Formula, Symmetry, Case, Method, Remark, Result, observed
In2Se, P63/mmc, "(0001) surface plane, 22.5-Å-thick slab", DFT (PBEsol), -, γ_surf 0.29 J m⁻², -
Cs2ThH2S4, P-1, -, optPBE-vdW, doubtful, effective mass of electrons 0.89 m₀, -
WSSe, Pnma, "free-standing 2D crystal, 1L", HISS, -, calculated Eg^dir 2.252 eV; hole effective mass (harmonic mean over directions) 0.352 m₀, "WSSe (alloy, P63/mmc): optical gap = 1.77 eV (1 layer, micro-photoluminescence peak)"
Lu2Te3, R-3, "(11-20) surface plane, 14.6-Å-thick slab", DFT (PBEsol), -, E_vac − E_VBM 5.50 eV, -
VMo2Mn3, P4/mmm, -, DFT (PBEsol), -, average DOS within approximately ±0.4 eV of the Fermi level 1.140 states/eV per atom; spin polarization P close to the Fermi level 11.49 %; maximum spin magnetic moment on a single atom 0.573 μB, -
Sr2PdIn2Sn4, I4/mmm, "(101) surface plane, 22.7-Å-thick slab", vdW-DF-C09, -, average DOS within approximately ±0.2 eV of the Fermi level 0.434 states/eV per atom, -
BaNi2Al9, P6/mmm, "Zn substituting for Al (2-fold site), 1 in 18", DFT-LDA, -, average DOS within approximately ±0.4 eV of the Fermi level 0.316 states/eV per atom, -
CaLaPd4Ge2, P-6m2, "(11-20) surface plane, 10.9-Å-thick slab", vdW-DF3-opt1, -, E_vac − EF 3.93 eV, -
hexagonal Ga2S3, P61, "Al_Ga defect (site 2 of 2), sublattice concentration 1/12", r2SCAN meta-GGA, -, ΔE_sub -1.07 eV, -
Ni3Cu7, C2/m, -, r2SCAN meta-GGA, -, unit cell dimension a 12.73 Å; b-axis lattice constant 3.557 Å; unit cell dimension c 4.998 Å; D_calc 9.310 g cm⁻³; mean nearest-neighbor separation 2.484 Å; lattice angle β of the conventional cell 101.9 °, -
BaTeS3, Pnma, "(001) surface plane, 22.0-Å-thick slab", SG4, -, E_vac − E_VBM 4.74 eV, -
AgCu2SbTe4, I-42m, "I_Te defect, sublattice concentration 1/20", optB88-vdW, doubtful: it includes the strain energy of another functional's geometry, ΔE_sub -0.69 eV, -
Sc2CoGa, Fm-3m, -, DFT-LDA, not the ground state; doubtful, maximum spin magnetic moment on a single atom 0.000 μB, -
Ti3Nb2Ru5, P4/mmm, "(101) surface plane, 9.0-Å-thick slab", HISS, -, E_vac − EF 3.76 eV, -
TaMo3Se6Te2, P3m1, "Bi_Se defect (site 1 of 6), sublattice concentration 1/18", r²SCAN+rVV10, -, unit cell dimension a 3.415 Å; unit cell dimension c 26.58 Å; average nearest-neighbor distance at the 3-coordinate dopant site 2.847 Å; relative change in volume per atom 0.831 %, -
Sr2PtCu3As4, P-4m2, "Pb_As defect (site 2 of 3), 12.5% Pb substitution", HSE06 hybrid DFT, -, average DOS within approximately ±0.4 eV of the Fermi level 0.276 states/eV per atom, -
PtS2, P63mc, "sheet, 4 layers", r²SCAN+D3(BJ), doubtful, electron affinity (EA) 5.03 eV, -
Cs2AgBiI4Br2, I4/mmm, -, r2SCAN meta-GGA, -, hole effective mass (harmonic mean over directions) 0.350 m₀, -
Cu2CdSnSe2Te2, Fmm2, "Ag substituting for Cu, 1 in 8", optB88-vdW, -, average DOS within approximately ±0.4 eV of the Fermi level 0.161 states/eV per atom, -
WSnS2Te2, Cm, "free-standing 2D crystal, 3-layer", HSE12s, -, average DOS within approximately ±0.2 eV of the Fermi level 0.298 states/eV per atom, -
Ti6Al2C, -, "thin (111)-oriented layer, thickness ≈ 14 Å, indices referred to the ordered cell, Cd substituted for the outermost Al", DFT (PBEsol), -, E_vac − EF 4.39 eV, -
BaAg2SnSe3Te, P1, "Al_Sn defect, sublattice concentration 1/4", PET-OMat-S (machine-learned potential), -, ΔE_sub -0.98 eV, -
RhCoNiAl3, P3m1, "In_Al defect (next to 6 Al, 3 Co, 2 Ni and 3 Rh), 16.7% In substitution", MS-B86bl, doubtful, net spin magnetic moment per cell 2.883 μB, -
HfPd3, Pm-3m, "Zr_Hf defect, sublattice concentration 1/8", r2SCAN meta-GGA, "doubtful: the average over energy may be far from the value at the Fermi level itself, and can even change the other way", average DOS within approximately ±0.4 eV of the Fermi level 0.544 states/eV per atom, -
Mo2Ru3Co3, P-6m2, "Nb substituting for Mo (site 2 of 2), 1 in 6", PET-OMat-S (machine-learned potential), -, ΔE_sub -0.25 eV, -
Ga3AlAsSb3, P1, "Te_Sb defect (site 2 of 3), sublattice concentration 1/12", r2SCAN meta-GGA, -, unit cell dimension a 4.288 Å; b-axis lattice constant 7.394 Å; unit cell dimension c 7.428 Å; average nearest-neighbor distance at the 4-coordinate dopant site 2.772 Å; relative change in volume per atom 1.115 %, -
SrRuPF, P4/nmm, -, PBEsol+DMFT, -, maximum dynamically screened moment of a d shell in the paramagnetic state 0.000 μB; instantaneous d-shell moment (maximum over sites) 1.416 μB; quasiparticle mass enhancement 1.092, -
In2GaAl3P6, C2, -, r2SCAN meta-GGA, -, unit cell dimension a 5.605 Å; b-axis lattice constant 16.89 Å; unit cell dimension c 5.606 Å, -
Ag4Cu2Al7In, Cm, middle pair, r²SCAN+SOC, -, average DOS within approximately ±0.4 eV of the Fermi level 0.323 states/eV per atom, -
W4Mo3, R3m, "(11-20) surface, 6.7 Å film", DFT (PBEsol), -, average DOS within approximately ±0.2 eV of the Fermi level 0.901 states/eV per atom, -
Na2PbI4, Cmmm, -, PET-OMat-S (machine-learned potential), -, shear modulus (VRH average) 6.02 GPa; Hill Young's modulus EH 14.82 GPa; Voigt-Reuss-Hill Poisson ratio ν_VRH 0.230, -
Mg2Rh5GaB2, P4/mbm, "Cd substituting for Ga, 1 in 4", MS-PBEl, -, average DOS within approximately ±0.4 eV of the Fermi level 0.288 states/eV per atom, -